DFT results

* Ta2Ir2RbCsO12 (Imm2): DFT-r2SCAN ΔH_f -1.91 eV per atom
* MgAgSn (F-43m): r2SCAN+rVV10 ΔH_f -0.15 eV per atom
* Lu3Se2S2 (C2/m): r2SCAN+rVV10 ΔH_f -2.18 eV per atom
* SrP (P-62m): DFT-r2SCAN ΔH_f -1.25 eV per atom
* InCsSb4 (Pnma): r2SCAN+rVV10 ΔH_f -0.32 eV per atom
* Rh4In3Sb3Te6 (R3): r2SCAN+rVV10 ΔH_f -0.46 eV per atom
* CdBi2I2 (R-3m): r2SCAN+D4 ΔH_f -0.40 eV per atom
* Ta7BiO19 (P-6c2): DFT-r2SCAN ΔH_f -2.95 eV per atom
* Li2NaAs (Pnma): DFT-r2SCAN ΔH_f -0.70 eV per atom
* Heusler GaZrNi2: DFT-r2SCAN ΔH_f -0.54 eV per atom
* Cu4Si (P213): DFT-r2SCAN ΔH_f -0.08 eV per atom
* Fe5Ti4Sb4 (P-43m): DFT-r2SCAN ΔH_f -0.28 eV per atom
* Nb4C2NCl2 (P-3m1): vdW-DF3-opt2 ΔH_f -1.04 eV per atom
* NiNaO2 (C2/m): r2SCAN+U ΔH_f -1.35 eV per atom
* Cr2Ta (Fd-3m): r2SCAN+rVV10 ΔH_f 0.04 eV per atom [lab value: formation enthalpy -27 kJ/mol (at 298 K, from earlier thermochemical measurements)]
* ZrTe2 (R-3m): r2SCAN+D4 ΔH_f -1.05 eV per atom [lab value: ZrTe2 (P-3m1): formation enthalpy -294.1 kJ/mol (powder, 298.15 K, fluorine combustion calorimetry)]
* W2NdPrN6 (R3): r2SCANh ΔH_f -1.13 eV per atom
* SiSe2 (I-4): DFT-HSE06 ΔH_f -0.52 eV per atom [lab value: SiSe2 (phase not stated): formation enthalpy -177.6 kJ/mol (single crystal, 298.15 K, fluorine combustion calorimetry)]
* YRuBe2B2 (Pbam): DFT-r2SCAN ΔH_f -0.37 eV per atom
* Mo2SiSe2S4 (P-3m1): r2SCAN+rVV10 ΔH_f -0.79 eV per atom
* MgAgLuTe3 (P3m1): DFT-r2SCAN ΔH_f -0.97 eV per atom
* Pa2AgNaN4 (P-3m1): DFT-HSE06 ΔH_f -1.21 eV per atom
* Al2Fe2As2O9 (Pbam): r2SCAN+U ΔH_f -2.11 eV per atom
* Ti7SiO16 (R-3): r2SCANh ΔH_f -3.05 eV per atom